[PET-OMat-S (machine-learned potential)] ordered In1.5Ga0.5NAs (Pm, monoclinic): polycrystalline longitudinal sound velocity = 4.461 km s⁻¹, S-wave velocity of the polycrystalline material = 2.315 km s⁻¹, Debye characteristic temperature from elastic data = 280.8 K
[HSE06@PBE] ordered In0.5Ga0.5P0.5As0.5 (Cm, monoclinic), P_{i}^× center, 36-atom host supercell: calculated largest energy gap near the Fermi level = 0.729 eV, calculated HOMO-LUMO energy gap ΔE_HL = 0.729 eV, cell spin magnetic moment = 1 Bohr magnetons, maximum local spin moment = 0.126 Bohr magnetons
[DFT-PBEsol] famatinite (Cu3SbS4): near-Fermi-level density of states (DOS, window half-width ≈ 0.4 eV) = 0.313 states/eV per atom
[DFT-PBEsol] C15 ZrNi2: length of lattice vector a = 6.871 Å; vs experiment: a = 6.925 Å (diffraction)
[DFT (LDA)] ordered Sn0.25Ge0.75I2 (R-3m, rhombohedral), isolated sheet, 3-layer slab: cleaving energy = 0.14 J/m^2
[DFT-r2SCAN] MoSnSi (P3_212, trigonal), (0001) face, t_film = 9.3 Å: surface energy σ = 1.29 J/m^2
[PBE+D3(BJ)] InAlPAs (R3m), neutral As interstitial, under -1.5% of biaxial strain in the (0001) plane (on the ordered crystal's own axes), 28-atom cell (remark: doubtful: the moment doesn't fit the electron count, so bands are partly filled on this k-mesh): calculated largest energy gap near the Fermi level = 0.648 eV, calculated HOMO-LUMO energy gap ΔE_HL = 0.000 eV
[PET-OMat-S (machine-learned potential)] Li6VBr7Cl (I4mm, tetragonal): S-wave velocity of the polycrystalline material = 1.973 km s⁻¹, Debye characteristic temperature from elastic data = 233.3 K
[DFT-PBEsol] Mg2AsBr (R3m, rhombohedral), S_{As} center, 25% S doping: length of lattice vector a = 4.336 Å, unit cell dimension c = 20.67 Å, mean dopant-site bond length (CN = 4) = 2.498 Å, atomic volume change ΔΩ/Ω_0 = -1.089 %
[DFT-PBEsol] CoNiB (Fmmm, orthorhombic), (110) face, t_film = 7.1 Å: net magnetic moment μ = 0.32 μ_B/atom
[DFT (LDA)] NiAs-type NiBi (P63/mmc), (10-10) surface, 10.7 Å film (remark: doubtful: it includes the strain energy of another functional's geometry): surface energy σ = 1.08 J/m^2
[DFT-PBEsol] GaAl2BAs4 (Pm, monoclinic): calculated largest energy gap near the Fermi level = 0.383 eV, calculated HOMO-LUMO energy gap ΔE_HL = 0.383 eV